DFT results

RhGe2 (space group Fm-3m); AM05; volume: 16.7 Å³ per atom
Sr4CrFeO6 (space group #12); PBEsol (remark: doubtful); volume: 14.1 Å³ per atom
C4H4N2O3 (space group #2), at 3 GPa; r2SCAN+D4; volume: 7.9 Å³ per atom [experiment: C4H4N2O3 (P-1) at ambient pressure: volume 9.08 Å³/atom (150 K, diffraction)]
hcp Ar (space group #194); rVV10; volume: 33.7 Å³ per atom
TaV2C2 (space group #36); r²SCAN; volume: 10.7 Å³ per atom
CdZn4S2Se3 (space group #44), -1% biaxial strain in the (100) plane; PBEsol; volume: 21.8 Å³ per atom
Ca2MoO4 (space group I4/mmm); PET-OMat-S (machine-learned potential); volume: 13.8 Å³ per atom
Rh2Co3 (space group #139), at 6 GPa; OFR2; volume: 11.5 Å³ per atom
HfRuGe (space group #46); r²SCAN; volume: 16.1 Å³ per atom
Cs5CuO2Te (space group #123); r²SCAN; volume: 38.1 Å³ per atom
Ti2PtNiSi2 (space group #160), +1.2% uniaxial strain along [11-20]; PBEsol; volume: 15.4 Å³ per atom
W2Mo2S5Te3 (space group #156); rev-vdW-DF2; volume: 20.4 Å³ per atom
B19 MoRh (space group Pmma), +2.4% uniaxial strain along [100]; r²SCAN; volume: 14.7 Å³ per atom
VMo3 (space group Fm-3m), at 7.5 GPa; SevenNet-0 (machine-learned potential); volume: 14.8 Å³ per atom
PbMgSe2 (space group #59); r2SCAN+rVV10; volume: 28.8 Å³ per atom
BePbHgSe3 (space group #8); r²SCAN; volume: 27.1 Å³ per atom
C10H8Br2F2N2Pd (space group #2), at 0.5 GPa; r2SCAN+rVV10; volume: 11.5 Å³ per atom
Sr2MgPBi (space group #123); PET-MAD-S 1.6 (machine-learned potential); volume: 32.7 Å³ per atom
Lu (space group #194); HSE06; volume: 30.6 Å³ per atom [experiment: volume 29.50 Å³/atom (diffraction)]
Y2Ag2Cd3 (space group #12); HSE06; volume: 23.0 Å³ per atom
Sc6HfZrO2 (space group #8); MACE-MPA-0 (machine-learned potential); volume: 19.1 Å³ per atom
SrIr2B2 (space group Fddd), +4.5% biaxial strain in the (001) plane; PBEsol; volume: 15.8 Å³ per atom [experiment: unstrained SrIr2B2 (Fddd): volume 15.19 Å³/atom (diffraction)]
Rb2CaMgSb2 (space group #107); HSE06; volume: 37.7 Å³ per atom
MnPd2Ga (space group I4/mmm); PBEsol; volume: 14.1 Å³ per atom
Cr3WTi2C6 (space group C2/m); r²SCAN; volume: 9.6 Å³ per atom
1T-SiTe2; rev-vdW-DF2; volume: 27.7 Å³ per atom
Co4PtNi3 (space group #12); PBEsol; volume: 11.1 Å³ per atom
L12 TiPd3 (space group Pm-3m); mBEEF; volume: 14.5 Å³ per atom [experiment: volume 13.94 Å³/atom (diffraction)]
Mn2FeAs (space group #216), +3% biaxial strain in the (110) plane; PET-OMat-S (machine-learned potential); volume: 12.1 Å³ per atom
TaNb3As4Se4 (space group #5), at 5 GPa; MACE-MPA-0 (machine-learned potential); volume: 18.2 Å³ per atom
Sn3Ge3Cl16 (space group #1), +4.5% uniaxial strain along [100]; r2SCAN+rVV10; volume: 26.8 Å³ per atom
ScRhPtSn (space group I-4m2); BEEF-vdW; volume: 17.5 Å³ per atom